Task: estimate the r2SCAN result for beta-TaNO in P2_1/c (remark: doubtful: two programs disagree under PBEsol).
Answer: formation energy -2.2 eV/atom

Task: estimate the HSE06+D3(BJ) result for LiSe8 in P-1.
Answer: lowest optical phonon at the zone centre (negative if imaginary) 30.72 cm⁻¹

Q: What does LDA give for wurtzite CdTe in P63mc (-0.5% uniaxial strain along [0001])?
A: The computed smallest direct gap is 0.658 eV.
When CdTe (P63mc) is measured, the band gap is 1.47 eV (film, UV-Vis absorption).

Q: What does r2SCAN give for barium ruthenium arsenide (BaRuAs) in P4/nmm ((001) biaxial strain, ε = +1%)?
A: The lowest optical phonon at the zone centre (negative if imaginary) is 62.25 cm⁻¹.

Task: estimate the PBEsol result for titanium nitride (Ti2N) in Pnnm (in the Zr2N lattice).
Answer: density of states within about 0.2 eV of the Fermi level 0.656 states/eV per atom, Drude plasma energy (mean over directions) 2.981 eV and resistivity times mean free path, ρλ (mean over directions) 16.05 10⁻¹⁶ Ω m²

Task: estimate the HSE06 result for SrTiPt2In intermetallic in I-4m2.
Answer: density of states within about 0.2 eV of the Fermi level 0.762 states/eV per atom, elastic constant C11 90.95 GPa, elastic constant C12 113.6 GPa, elastic constant C13 92.04 GPa, elastic constant C33 169.8 GPa and elastic constant C44 16.16 GPa

Q: What does r2SCAN+D3(BJ) give for LiH3S2 in C2/m (remark: doubtful)?
A: The hole mass (harmonic mean over directions) is 1.314 m_e.

Task: estimate the HSE06 result for hafnium tantalum nitride (HfTaN) in P3m1.
Answer: computed band gap 0.0 eV